Simulation summary

r²SCAN run on CoSb6Te2 (P-62m, #189), with the lattice vectors of CoAs6Te2 (remark: doubtful) finished: density of states at the Fermi energy = 0.693 states/eV per atom
PET-OMAD-S (machine-learned potential) run on SSeTi2 (Imm2, #44), (100)-plane biaxial strain: -0.75% finished: mean atomic volume = 15 Å3/atom
GGA-PBE run on As2BMn4 (P-62m, #189) finished: mean atomic volume = 12 Å3/atom
PBE+D3(BJ) run on tin molybdenum sulfide (SnMoS4) (P-6m2, #187), (0001)-plane biaxial strain: +1% finished: lattice strain Δd/d0 of the (0001) planes = -0.327 %
GGA-PBEsol run on tiemannite (mercuric selenide) finished: mean atomic volume = 29 Å3/atom [experiment: volume 27.98 Å³/atom (diffraction)]
GGA-PBEsol run on Ge5Pb2Si5 (P3m1, #156), (0001)-plane biaxial strain: -0.8% finished: mean atomic volume = 24 Å3/atom
r2SCAN+rVV10 run on boron arsenide (BAs) (P63/mmc, #194) finished: mean atomic volume = 18 Å3/atom [experiment: BAs (F-43m): volume 13.63 Å³/atom (diffraction)]
GGA-PBE run on barium scandium vanadium nitride (Ba2ScVN4) (P4mm, #99), under biaxial strain of -3.6% in the (100) plane, other dimensions fixed finished: calculated band gap = 0.0 eV
GGA-PBEsol run on silver molybdenum oxide (AgMoO3) (Pm-3m, #221) finished: formation energy from the elements = -1.4 eV per atom
SevenNet-l3i5+D3(BJ) (machine-learned potential) run on high quartz (silicon dioxide), (11-20)-plane biaxial strain: -1.2% finished: mean atomic volume = 14 Å3/atom [experiment: unstrained SiO2 (P6222): volume 13.23 Å³/atom (diffraction)]
rev-vdW-DF2 run on FeNiP2S6 (C2) finished: highest spin moment of any atom = 3.089 μ_B
rev-vdW-DF2 run on AlB2N3 (Cmcm, #63), external pressure of 8 GPa finished: longest Al bond length in the first coordination shell = 1.812 Å, volumetric strain = -12.91 %
GGA-PBEsol run on hafnium niobium selenide (HfNbSe4), 2D sheet, +0.5% in-plane uniaxial strain perpendicular to the shortest lattice vector finished: E_strained − E_unstrained = 0.108 meV/atom, in-plane uniaxial stress (+ tensile, − compressive) = 0.333 N/m
GGA-PBE run on iron carbide (Fe3C2) (I4/mmm, #139), (001)-plane biaxial strain: +1% finished: a-axis lattice constant = 2.842 Å, lattice parameter c = 11.55 Å, density = 6.821 g/cm³, ⟨dNN⟩ = 1.882 Å, shortest Fe–neighbor distance in the first coordination shell = 1.861 Å, longest Fe bond length in the first coordination shell = 2.014 Å
PET-MAD-S 1.6+D3(BJ) (machine-learned potential) run on K2PbSnICl5 (Pmmm) finished: formation energy from the elements = -1.5 eV per atom
GGA-PBE run on CrTa (Cmmm) finished: density = 12.83 g/cm³, ⟨dNN⟩ = 2.616 Å, a-axis lattice constant = 3.152 Å, unit cell dimension b = 4.581 Å, lattice parameter c = 4.177 Å, Cr-site bond length averaged over the 12 nearest neighbours = 2.832 Å
DFT-LDA run on hafnium titanium vanadium oxide (HfTi2VO8) (P2, #3), -1% uniaxial deformation along [010] finished: a-axis lattice constant = 5.363 Å, unit cell dimension b = 5.294 Å, lattice parameter c = 5.549 Å, density = 5.455 g/cm³, ⟨dNN⟩ = 1.901 Å, shortest V–neighbor distance in the first coordination shell = 1.876 Å
PET-OMat-S (machine-learned potential) run on Re-Fe-Pt-Ga compound ReFePt4Ga2 (R-3m, #166) finished: softest optical mode frequency at q = 0 (negative if unstable) = 16.20 cm-1
r2SCAN+rVV10 run on niobium molybdenum selenide (NbMoSe4) (P-6m2, #187), (0001)-plane biaxial strain: +1.5% finished: electronic DOS in a window of about ±0.2 eV centered on the Fermi energy = 0.458 states/eV per atom
GGA-PBEsol run on indium gallium aluminum nitride (In2GaAlN4) (P3m1, #156), (0001)-plane biaxial strain: -1% finished: lattice strain Δd/d0 of the (0001) planes = 0.633 %
PET-OMat-S (machine-learned potential) run on delta2-molybdenum mononitride, +2.25% shear, axes [11-20] and [0001] finished: E_strained − E_unstrained = 4.559 meV/atom, shear stress = 6.293 GPa
GGA-PBE run on α-BFO, external pressure of 10 GPa finished: magnetic moment per atom = 0.0 μB per atom [experiment: BiFeO3 (perovskite): saturation moment per atom 0.01 μB (in a saturating field, 5 K, weak ferromagnetism of canted antiferromagnet, epitaxial film, SQUID magnetometry)]
HSE06@PBE run on molybdenum(VI) oxide-II (P21/m, #11), +1.6% uniaxial deformation along [010] finished: calculated Eg (direct) = 4.198 eV [experiment: MoO3 (orthorhombic alpha-MoO3, Pnma): smallest direct gap 3.2 eV (nanostructure, diffuse reflectance spectroscopy)]
GGA-PBEsol run on yttrium cadmium selenide (Y2CdSe4) (P3m1, #156), external pressure of 0.5 GPa finished: directionally averaged hole effective mass (harmonic mean) = 1.497 m₀
GGA-PBE run on hafnia (HfO2) (Fm-3m, #225), with the lattice vectors of CeO2 finished: stiffness matrix element C11 = 308.5 GPa, stiffness matrix element C12 = -46.53 GPa, stiffness matrix element C44 = -4.91 GPa
PBE+D3 run on indium gallium phosphide (In2GaP3) (Imm2, #44), +6.75% shear, axes [010] and [001] finished: calculated band gap = 0.6 eV
revPBE run on GeInScSe4 (I-4m2, #119), (001)-plane biaxial strain: +3% finished: mean atomic volume = 27 Å3/atom
DFT-LDA run on TiS2 (P42/nmc), at 4 GPa finished: density of states at the Fermi energy = 0.042 states/eV per atom
PET-MAD-S 1.6 (machine-learned potential) run on lithium barium strontium bromide (Li2BaSrBr6) (P4/mmm, #123) (remark: without LO-TO splitting) finished: top zone-centre optical mode = 341 cm-1
GFN1-xTB (tight binding) run on C7PbSi4 (P-6, #174), external pressure of 2 GPa finished: mean atomic volume = 14 Å3/atom
SCAN run on magnesium sulfide (MgS3) (P-421m, #113) finished: directionally averaged hole effective mass (harmonic mean) = 0.722 m₀
GGA-PBEsol run on Ge2N4Si (P21/m, #11), (010)-plane biaxial strain: +1% finished: a-axis lattice constant = 7.957 Å, unit cell dimension b = 3.009 Å, lattice parameter c = 7.990 Å, density = 4.578 g/cm³, ⟨dNN⟩ = 1.785 Å, shortest Ge–neighbor distance in the first coordination shell = 1.830 Å